| compound | space group | case | theory | remark | result | measured |
|---|---|---|---|---|---|---|
| SrGeSn2O6 | Imm2 | - | SevenNet-0+D3(BJ) (machine-learned potential) | - | formation energy -1.89 eV/atom | - |
| Pt6ZnSb | Fm-3m | - | PET-OMat-S (machine-learned potential) | - | lowest optical phonon at the zone centre (negative if imaginary) -27.82 cm⁻¹ | - |
| NaAgLiRhH6 | P3m1 | - | r²SCAN | - | volume 11.7 Å³/atom | - |
| CaTaNO2 | I4/mcm | - | r²SCAN | - | hole mass (harmonic mean over directions) 0.395 m_e | - |
| Ti2TaGe6 | C222 | - | HSE06 | - | volume 15.7 Å³/atom | - |
| RhPtNiAl3 | P3m1 | -3% biaxial strain in the (0001) plane | PBEsol | - | volume 12.7 Å³/atom | - |
| HfScCo | Ima2 | - | r²SCAN | - | density of states within about 0.4 eV of the Fermi level 1.007 states/eV per atom; highest zone-centre vibration of the computed cell 244.9 cm⁻¹ | - |
| LuLi2GaS4 | I-4 | - | r²SCAN+D4 | - | calculated band gap 3.48 eV | - |
| LaLuZrGa2 | F222 | - | PBEsol | - | density 7.551 g/cm³; mean distance to the nearest neighbour 2.814 Å; mean distance from Lu to its 8 nearest neighbours 2.993 Å; mean distance from Zr to its 8 nearest neighbours 2.993 Å | - |
| SnGeSi | P-3m1 | shear strain of +5.4% between the [11-20] and [1-100] directions | AM05 | - | density of states within about 0.2 eV of the Fermi level 0.074 states/eV per atom; energy relative to the unstrained cell 8.981 meV/atom; shear stress 2.026 GPa | - |
| Al3Ga2Sb2As3 | Cm | (001) biaxial strain, ε_∥ = +1%, ε_⊥ = 0 | HSE06 | - | lowest optical phonon at the zone centre (negative if imaginary) 58.57 cm⁻¹ | - |
| NiCu2Sn2 | P-6m2 | - | LDA | doubtful: it includes the strain energy of another functional's geometry | formation energy -0.13 eV/atom | - |
| LaYCu2 | Amm2 | - | PBEsol | - | phonon-limited resistivity at 300 K 74.7 μΩ cm | - |
| MgCdZn2Te3Se | Cm | - | PET-OMAD-S (machine-learned potential) | - | transverse speed of sound in a polycrystal 1.833 km/s; elastic Debye temperature 198.8 K | - |
| Ti2ZnSi | P4/mmm | - | HSE06 | - | elastic constant C13 72.96 GPa; elastic constant C33 223.0 GPa; elastic constant C44 97.96 GPa; Poisson's ratio (Hill average) 0.327; longitudinal speed of sound in a polycrystal 5.986 km/s; transverse speed of sound in a polycrystal 3.035 km/s | - |
| V9Ti2Re | Cmmm | biaxial ε_∥ = +1%, (010) plane | LDA | - | density of states within about 0.4 eV of the Fermi level 1.510 states/eV per atom | - |
| rhombohedral BiFeO3 | - | -1.5% strain along the [0001] axis, no transverse cell relaxation | r²SCAN | - | lowest optical phonon at the zone centre (negative if imaginary) 84.21 cm⁻¹ | - |
| Au2PdCuIn2 | C2 | - | MACE-MPA-0 (machine-learned potential) | - | lowest optical phonon at the zone centre (negative if imaginary) 32.21 cm⁻¹ | - |
| LaAgO | P4/nmm | - | MS1 | - | volume 21.4 Å³/atom | - |
| ordered InP0.8Sb0.2 | R3m | - | optB86b-vdW | - | formation energy -0.13 eV/atom | - |
| fluorite-type CoSi2 | Fm-3m | +2% biaxial strain in the (111) plane | r²SCAN | - | volume 12.8 Å³/atom | unstrained CoSi2 (Fm-3m): volume = 12.87 Å³/atom (diffraction) |
| SrCa2S3 | P-3m1 | - | PBEsol | - | mean electron effective mass 0.40 m_e | - |
| Li | Im-3m | -2.4% [001] uniaxial strain | HISS | - | calculated band gap 0.00 eV | unstrained Li (bcc, Im-3m): band gap = 0 eV (a metal, no gap) |
| SrNi2Si2N | I4/mmm | - | r²SCAN | - | volume 14.4 Å³/atom | - |
| In6S2Se2Te5 | C2/m | on the lattice of Sb6S2Se2Te5 | rVV10 | without LO-TO splitting | highest zone-center phonon frequency 244 cm-1 | - |
| Ge2Si | Imm2 | -4.5% uniaxial strain along [001] | optB88-vdW | - | volume 22.4 Å³/atom | - |
| In2Ga2AlP5 | R3m | - | LDA | - | formation energy -0.35 eV/atom | - |
| InGeTe2 | R-3m | +3% biaxial strain in the (0001) plane | rev-vdW-DF2 | without LO-TO splitting | highest zone-center phonon frequency 135 cm-1 | - |
| InAl2P2Sb | Imm2 | - | r²SCAN | - | bulk modulus 70 GPa | - |
| BaFe2PAs | I4mm | +1.5% strain along the [100] axis, no transverse cell relaxation | r²SCAN+rVV10 | - | density of states within about 0.2 eV of the Fermi level 0.550 states/eV per atom; energy relative to the unstrained cell 2.394 meV/atom; uniaxial stress, positive in tension 2.764 GPa | - |
| LaCu2Ga3 | P6/mmm | - | HSE06 | - | formation energy -0.50 eV/atom | - |
| CrB-type VB | Cmcm | -2.4% [010] uniaxial strain | HISS | - | lowest optical phonon at the zone centre (negative if imaginary) 238.8 cm⁻¹ | - |